DFT results

crystal; space group; case; theory; mean atomic volume [Å^3/atom]; expt.
YCuAu₂; No. 123; -; optB86b-vdW; 18.9; -
In3AlSb2As2; C2; at 2 GPa; HSE; 29.0; -
AgAlSe₂; No. 115; +0.75% biaxial strain in the (001) plane; GGA-PBEsol; 24.2; unstrained AgAlSe2 (I-42d): volume 23.83 Å³/atom (diffraction)
ordered Al₀.₂Ga₀.₈Sb₀.₄As₀.₆; No. 8; -; r²SCAN; 25.1; -